Computed values

1. A15 Nb3Ga in No. 223: DFT (PBEsol) density 8.633 g/cm³, mean distance to the nearest neighbour 2.634 Å, lattice constant a 5.118 Å, mean distance from Ga to its 12 nearest neighbours 2.861 Å [experiment: a = 5.17 Å (A15)]
2. Hg2SeS in P-4m2: DFT (PBEsol) density 7.810 g/cm³, mean distance to the nearest neighbour 2.584 Å, mean distance from S to its 4 nearest neighbours 2.563 Å, mean distance from Se to its 4 nearest neighbours 2.649 Å
3. B2 HfRu: DFT (PBEsol) density 14.05 g/cm³, mean distance to the nearest neighbour 2.779 Å, lattice constant a 3.209 Å, mean distance from the Hf site to its 8 nearest neighbours 2.779 Å [experiment: a = 3.225 Å (diffraction)]
4. sphalerite-type CdTe, +1.5% (001) biaxial strain: DFT (PBEsol) density 5.771 g/cm³, mean distance to the nearest neighbour 2.821 Å, shortest distance from Te to its first shell of neighbours 2.821 Å, longest distance from Te to its first shell of neighbours 2.821 Å, strain normal to the (001) plane -2.057 % [experiment: unstrained CdTe (F-43m): density 5.849 g/cm³]
5. half-Heusler ZrCoSb in No. 216: DFT (PBEsol) density 8.263 g/cm³, mean distance to the nearest neighbour 2.608 Å, lattice constant a 6.024 Å, mean distance from the Zr site to its 4 nearest neighbours 2.608 Å [experiment: a = 6.068 Å (half-Heusler)]
6. hcp Cd: DFT (PBEsol) density 8.978 g/cm³, mean distance to the nearest neighbour 2.998 Å, lattice constant a 2.998 Å, lattice constant c 5.343 Å, mean distance from the Cd site to its 12 nearest neighbours 3.090 Å [experiment: density 8.65 g/cm³ (hexagonal, 298 K), a = 2.979, c = 5.619 Å (hexagonal)]
7. MgZn3O4 in No. 221: DFT (PBEsol) density 6.108 g/cm³, mean distance to the nearest neighbour 2.130 Å, lattice constant a 4.260 Å, mean distance from Mg to its 6 nearest neighbours 2.130 Å, mean distance from Zn to its 6 nearest neighbours 2.130 Å
8. AgPb in No. 123: DFT (PBEsol) density 11.44 g/cm³, mean distance to the nearest neighbour 3.104 Å, mean distance from Pb to its 12 nearest neighbours 3.222 Å, mean distance from Ag to its 12 nearest neighbours 3.222 Å
9. NaLi5S3 in Imm2: DFT (PBEsol) density 1.719 g/cm³, mean distance to the nearest neighbour 2.437 Å, lattice constant a 4.103 Å, lattice constant b 12.41 Å, lattice constant c 5.839 Å, mean distance from Li to its 4 nearest neighbours 2.506 Å
10. Hg2STe in No. 160: DFT (PBEsol) density 7.775 g/cm³, mean distance to the nearest neighbour 2.615 Å, lattice constant a 4.384 Å, lattice constant c 21.59 Å, mean distance from the Hg site to its 4 nearest neighbours 2.695 Å
11. L12 HfAl3: DFT (PBEsol) density 6.470 g/cm³, mean distance to the nearest neighbour 2.866 Å, lattice constant a 4.053 Å, mean distance from the Al site to its 12 nearest neighbours 2.866 Å [experiment: HfAl3 (I4/mmm): density 6.31 g/cm³ (X-ray)]
12. MgZnTe2 in No. 115: DFT (PBEsol) density 4.687 g/cm³, mean distance to the nearest neighbour 2.679 Å, mean distance from Zn to its 4 nearest neighbours 2.649 Å, mean distance from Mg to its 4 nearest neighbours 2.768 Å
13. TiNiSi in No. 216: DFT (PBEsol) density 5.327 g/cm³, mean distance to the nearest neighbour 2.389 Å, lattice constant a 5.517 Å, mean distance from the Si site to its 4 nearest neighbours 2.389 Å
14. HfTi3 in No. 221: DFT (PBEsol) density 7.506 g/cm³, mean distance to the nearest neighbour 2.932 Å, lattice constant a 4.146 Å, mean distance from Hf to its 12 nearest neighbours 2.932 Å, mean distance from Ti to its 12 nearest neighbours 2.932 Å
15. B2 TaMo, superlattice with a 1 + 1 repeat: DFT (PBEsol) density 14.10 g/cm³, mean distance to the nearest neighbour 2.767 Å, lattice constant a 3.195 Å, mean distance from Mo to its 8 nearest neighbours 2.767 Å, mean distance from Ta to its 8 nearest neighbours 2.767 Å
16. In4Sb3P in No. 215: DFT (PBEsol) density 5.522 g/cm³, mean distance to the nearest neighbour 2.683 Å, lattice constant a 6.360 Å, mean distance from P to its 4 nearest neighbours 2.609 Å, mean distance from Sb to its 4 nearest neighbours 2.806 Å
17. delta-HfN, +1.2% (110) biaxial strain: DFT (PBEsol) density 13.80 g/cm³, mean distance to the nearest neighbour 2.255 Å, shortest distance from Hf to its first shell of neighbours 2.255 Å, longest distance from Hf to its first shell of neighbours 2.278 Å, strain normal to the (110) plane -0.823 % [experiment: unstrained HfN (Fm-3m): density 14 g/cm³]
18. AuIn2Sn in No. 187: r2SCAN meta-GGA density 9.167 g/cm³, mean distance to the nearest neighbour 2.942 Å, lattice constant a 3.567 Å, lattice constant c 8.964 Å, mean distance from the In site to its 12 nearest neighbours 3.309 Å
19. LaScO3 in No. 187: DFT (PBEsol) density 4.210 g/cm³, mean distance to the nearest neighbour 2.210 Å, lattice constant a 5.939 Å, lattice constant c 2.994 Å, mean distance from the Sc site to its 6 nearest neighbours 2.164 Å [experiment: LaScO3 (perovskite, Pnma): density 5.786 g/cm³ (from unit-cell volume)]
20. ScOs2 in P63/mmc: DFT (PBEsol) density 14.46 g/cm³, mean distance to the nearest neighbour 2.681 Å, lattice constant a 5.149 Å, lattice constant c 8.510 Å, mean distance from the Sc site to its 16 nearest neighbours 3.060 Å [experiment: a = 5.188, c = 8.505 Å (MgZn2 type (C14))]
21. zinc-blende AlP in F-43m, +1% biaxial strain in the (001) plane: DFT (PBEsol) density 2.333 g/cm³, mean distance to the nearest neighbour 2.375 Å, shortest distance from Al to its first shell of neighbours 2.375 Å, longest distance from Al to its first shell of neighbours 2.375 Å, strain normal to the (001) plane -1.045 % [experiment: unstrained AlP (cubic, F-43m): density 2.4 g/cm³ (300 K)]
22. 2H-AgInO2 in No. 194: DFT (PBEsol) density 7.213 g/cm³, mean distance to the nearest neighbour 2.090 Å, lattice constant a 3.286 Å, lattice constant c 12.54 Å, mean distance from the In site to its 6 nearest neighbours 2.181 Å
23. defect chalcopyrite ZnGa2Se4 in No. 82: DFT (PBEsol) (remark: doubtful) density 5.252 g/cm³, mean distance to the nearest neighbour 2.427 Å [experiment: density 5.21 g/cm³ (defect chalcopyrite, structure assignment uncertain)]
24. NaCl-type ScSb, -0.5% (110) biaxial strain: DFT (PBEsol) density 5.699 g/cm³, mean distance to the nearest neighbour 2.887 Å, shortest distance from Sc to its first shell of neighbours 2.887 Å, longest distance from Sc to its first shell of neighbours 2.900 Å, strain normal to the (110) plane 0.398 %